Calculated properties

ordered In0.625Ga0.375Sb (space group No. 12)
functional: DFT (LDA)
remark: doubtful: it includes the strain energy of another functional's geometry
enthalpy of formation: 0.01 eV atom⁻¹

Ga4SiC4 (space group No. 186), +1.5% biaxial strain in the (0001) plane
functional: DFT-r2SCAN
remark: doubtful: two programs disagree under PBEsol
energy relative to the unstrained structure: 7.397 meV/atom

cubic Laves phase YCo2 (space group No. 227)
functional: vdW-DF2
volume per atom: 16.2 Å^3/atom
lab value: volume 15.65 Å³/atom (diffraction)

RuNi5Cu2 (space group No. 187), at 10 GPa
functional: DFT-r2SCAN
lattice parameter a: 2.490 Å
c: 16.24 Å
ρ: 9.940 g cm⁻³
mean nearest-neighbour distance: 2.439 Å
minimum first-shell distance around Ni: 2.408 Å
volume change: -4.427 %

C10H8I2N2Pt (space group C2/c), at 2 GPa
functional: HSE03
remark: doubtful
harmonic mean of the directional hole effective masses: 2.013 m0

Sr2Ga2Bi (space group No. 65)
functional: MACE-MPA-0 (machine-learned potential)
bulk modulus B: 32 GPa

GeSe (space group No. 194), at 1 GPa
functional: WC
N(E) within ~0.2 eV of EF: 0.159 states/eV per atom
mean carrier speed at the Fermi energy: 6.437 10⁵ m/s

Rh3Zn2In (space group No. 123)
functional: DFT (LDA)
enthalpy of formation: -0.41 eV atom⁻¹

NbSi (space group No. 65)
functional: DFT-PBEsol
volume per atom: 15.4 Å^3/atom

Pd2PtC2 (space group C2)
functional: PET-OMat-S (machine-learned potential)
enthalpy of formation: 0.75 eV atom⁻¹

Ti2N2Te (space group No. 164)
functional: MACE-MPA-0 (machine-learned potential)
volume per atom: 14.4 Å^3/atom

Al2O3 (space group No. 62)
functional: DFT-HSE06
remark: doubtful: a label or description may not fit the structure that was computed
volume per atom: 11.2 Å^3/atom
lab value: Al2O3 (R-3c): volume 8.47 Å³/atom (diffraction)

Ti5Ga2 (space group No. 12)
functional: DFT-r2SCAN
N(E) within ~0.2 eV of EF: 0.813 states/eV per atom

SbIn3Se6 (space group No. 11)
functional: DFT-PBEsol
conduction-band effective mass: 0.23 m0

Na3TaSe4 (space group I-42m)
functional: SCAN0
calculated minimum direct band gap: 4.340 eV

chalcopyrite CdSnAs2 (space group No. 122), +2% uniaxial strain along [100], other dimensions held
functional: DFT-PBEsol
energy relative to the unstrained structure: 2.376 meV/atom
uniaxial stress (+ tensile, − compressive): 1.476 GPa

SnPtS4 (space group No. 115)
functional: DFT-HSE06
volume per atom: 21.9 Å^3/atom

Cd5Zn2Se2Te5 (space group No. 160)
functional: DFT-HSE06
calculated energy gap: 1.07 eV

TaMo3Rh2Co2 (space group No. 42)
functional: HSE12s
calculated energy gap: 0.00 eV

C20H14F4O4 (space group No. 2), at 2 GPa
functional: HSE06+D3(BJ)
remark: without LO-TO splitting
highest optical phonon frequency at Γ: 3296 cm⁻¹

C4H9PO4Te (space group No. 7)
functional: r²SCAN+D3(BJ)
calculated minimum direct band gap: 3.386 eV

C6H6Te6 (space group No. 14)
functional: rVV10
conduction-band effective mass: 1.96 m0

TaNb2MoS8 (space group No. 25), +1% uniaxial strain along [100], other dimensions held
functional: TM
N(E) within ~0.4 eV of EF: 0.572 states/eV per atom

Li2CdSiS2Se2 (space group No. 7)
functional: DFT-PBEsol
harmonic mean of the directional hole effective masses: 0.905 m0
optical transition energy (median): 5.867 eV
energy per atom referenced to the Fmm2 atomic arrangement: -3.223 meV/atom

HfNiGe2 (space group No. 31), +3% biaxial strain in the (100) plane
functional: PET-OMAD-S (machine-learned potential)
volume per atom: 16.2 Å^3/atom

CdCoAl4O8 (space group No. 216), on the lattice of CoCuAl4O8
functional: DFT-r2SCAN
total magnetic moment per atom: 0.21 μB per atom

Zr8SiC3 (space group No. 166), on the lattice of Ti8SiC3
functional: DFT-PBEsol
N(E) within ~0.4 eV of EF: 0.580 states/eV per atom

CaBiSbB2O7 (space group No. 146)
functional: TASK
calculated minimum direct band gap: 3.937 eV

SrCaB4C4 (space group No. 125)
functional: MVS
conduction-band effective mass: 0.73 m0

TiPdNi4 (space group No. 216), -2.4% uniaxial strain along [001]
functional: EAM (force field)
energy relative to the unstrained structure: 3.520 meV/atom
uniaxial stress (+ tensile, − compressive): -3.717 GPa

AgAlTiSe4 (space group I-4)
functional: PET-OMAD-S (machine-learned potential)
elastic stiffness c44: 15.45 GPa
polycrystalline Poisson's ratio ν (Hill average): 0.312
polycrystalline longitudinal sound velocity: 3.005 km/s
isotropic aggregate VS: 1.571 km/s
Debye temperature from elastic constants: 178.2 K

C5H5ClIN (space group P21/m), -2.25% uniaxial strain along [001]
functional: evGW0@PBEsol
calculated minimum direct band gap: 4.902 eV